Simulation summary

cubic intermetallic MgPtPdSn in #216 by DFT-LDA -> formation energy per atom -0.68 eV atom⁻¹
monoclinic intermetallic NbAg3Au in #8 by r2SCAN meta-GGA -> formation energy per atom 0.20 eV atom⁻¹
orthorhombic AlGaO2Cl2 in #25 by r2SCAN+rVV10 (remark: doubtful: it includes the strain energy of another functional's geometry) -> formation energy per atom -2.25 eV atom⁻¹
tetragonal Ba2Au2CoO2Se2 in #139 by rVV10 (remark: doubtful: it includes the strain energy of another functional's geometry) -> formation energy per atom -1.20 eV atom⁻¹
tetragonal lanthanum copper nickel germanide (LaCuNiGe2) in #119 by HSE06 hybrid DFT (remark: doubtful: it includes the strain energy of another functional's geometry) -> formation energy per atom -0.67 eV atom⁻¹
trigonal intermetallic Sc3Zn2Ga in #164 by PET-OMat-S (machine-learned potential) -> formation energy per atom -0.47 eV atom⁻¹
RbIn2 in Imma by HSE06 hybrid DFT -> formation energy per atom -0.13 eV atom⁻¹
rhombohedral LiInO2 (lithium indium oxide) in #166 by MACE-MPA-0 (machine-learned potential) -> formation energy per atom -1.84 eV atom⁻¹
Hf2LiGa in Fm-3m by PET-MAD-S 1.6 (machine-learned potential) -> formation energy per atom -0.12 eV atom⁻¹
NiAuIn2 in R3m by DFT-LDA (remark: doubtful: it includes the strain energy of another functional's geometry) -> formation energy per atom 0.10 eV atom⁻¹
orthorhombic LaAl3 (lanthanum trialuminide) in #59 by PET-OMAD-S (machine-learned potential) -> formation energy per atom -0.34 eV atom⁻¹ [observed: LaAl3 (P63/mmc): formation enthalpy = -176 kJ/mol, or -0.456 eV/atom (powder, direct calorimetry)]
Pd2AuIn4 in C2/m by r2SCAN meta-GGA -> formation energy per atom -0.42 eV atom⁻¹
monoclinic cadmium zinc tungsten oxide (CdZn3W4O16) in #3 by DFT (PBEsol) -> formation energy per atom -1.96 eV atom⁻¹
Mg6ZnO7 in Immm by DFT (PBEsol) -> formation energy per atom -2.62 eV atom⁻¹
cubic tin phosphide (Sn3P4) in #215 by DFT-LDA (remark: doubtful: it includes the strain energy of another functional's geometry) -> formation energy per atom 0.07 eV atom⁻¹
tetragonal intermetallic MgPt2Al in #123 by DFT-LDA -> formation energy per atom -0.97 eV atom⁻¹
tetragonal calcium gold gallium germanide (CaAu2GaGe) in #107 by r2SCAN meta-GGA -> formation energy per atom -0.52 eV atom⁻¹
orthorhombic cesium palladium sulfide (Cs2PdS2) in #71 by r2SCAN meta-GGA -> formation energy per atom -1.06 eV atom⁻¹
orthorhombic scandium tantalum nitride (Sc3TaN4) in #65 by r2SCAN meta-GGA -> formation energy per atom -2.01 eV atom⁻¹
tetragonal W2Nb2GeSi7 in #99 by SOGGA11 -> formation energy per atom -0.25 eV atom⁻¹
2H-barium nickelate in #194 by DFT (PBEsol) -> formation energy per atom -1.81 eV atom⁻¹
tetragonal Sn4GeTe5 in #79 by r2SCAN+rVV10 (remark: doubtful: it includes the strain energy of another functional's geometry) -> formation energy per atom -0.23 eV atom⁻¹
hexagonal intermetallic NbIrGa in #189 by DFT (PBEsol) -> formation energy per atom -0.59 eV atom⁻¹
tetragonal intermetallic InAlSn2 in #123 by HSE06 hybrid DFT (remark: doubtful: it relaxed to a cell whose proportions differ from the given one's by over 8%) -> formation energy per atom 0.13 eV atom⁻¹